monoclinic Al4AsGa2N5 [Cm, no. 8]
functional: r2SCAN
volume per atom: 12.3 Å^3/atom

orthorhombic Na3NbS2Se2 [Fmm2, no. 42]
functional: HSE06
volume per atom: 24.9 Å^3/atom

WNbS4 [P-6m2]
functional: rVV10
volume per atom: 19.3 Å^3/atom

cubic AlCu2Ru [F-43m, no. 216]
functional: r2SCAN+rVV10
volume per atom: 12.4 Å^3/atom

CaNiCuSi2 [I-4m2]
functional: r2SCAN
volume per atom: 15.6 Å^3/atom

monoclinic Cu2SSeSiTe [P2_1, no. 4]
functional: LDA
volume per atom: 20.3 Å^3/atom

kesterite Cu2GeTe4Zn, -0.5% (001) biaxial strain
functional: r2SCAN
volume per atom: 27.1 Å^3/atom

antiperovskite rubidium auride oxide [Pm-3m, no. 221]
functional: LDA
volume per atom: 30.4 Å^3/atom
experimental value: volume = 33.29 Å³/atom (diffraction)

SnCSi [P3m1]
functional: PBEsol
volume per atom: 16.8 Å^3/atom

triclinic AsGaSSe3 [P1, no. 1]
functional: HSE06
volume per atom: 27.6 Å^3/atom

rhombohedral AgCuF6 [R-3, no. 148], +2.4% (11-20) biaxial strain
functional: HISS
volume per atom: 13.3 Å^3/atom

cubic Nb3Ru [Fm-3m, no. 225], P = 15 GPa
functional: HISS
volume per atom: 15.4 Å^3/atom

cubic AsNbRu [F-43m, no. 216]
functional: PBEsol
volume per atom: 17.1 Å^3/atom

Zr2Fe2Al [Immm], +3% uniaxial strain along [100]
functional: HSE12
volume per atom: 16.1 Å^3/atom

tetragonal OSc3Si [P4/mbm, no. 127]
functional: MACE-MPA-0 (machine-learned potential)
volume per atom: 16.3 Å^3/atom

cubic AgInMgPd [F-43m, no. 216]
functional: LDA
volume per atom: 16.8 Å^3/atom

YFeB [P4/nmm]
functional: HSE06
remark: doubtful: the cell isn't fully relaxed
volume per atom: 16.0 Å^3/atom

La2Pd2Ge [Immm]
functional: r2SCAN
volume per atom: 22.7 Å^3/atom

cubic InMgScY [F-43m, no. 216]
functional: PBEsol
volume per atom: 23.6 Å^3/atom

orthorhombic Ba3Bi2OSr [Immm, no. 71]
functional: HSE12+SOC
volume per atom: 35.6 Å^3/atom

trigonal GeS3SnTe [P3m1, no. 156], -1% (0001) biaxial strain
functional: r2SCAN+D3(BJ)
volume per atom: 22.8 Å^3/atom

rhombohedral CdS2Sn [R-3m, no. 166]
functional: PBEsol
volume per atom: 21.8 Å^3/atom

3R-NbS2 [R3m], -1% biaxial strain in the (0001) plane
functional: r2SCAN+D3(BJ)
volume per atom: 19.1 Å^3/atom

orthorhombic AgNaRb2Se4Ti [C222, no. 21], P = 2 GPa
functional: rMS-RPBEl
volume per atom: 30.7 Å^3/atom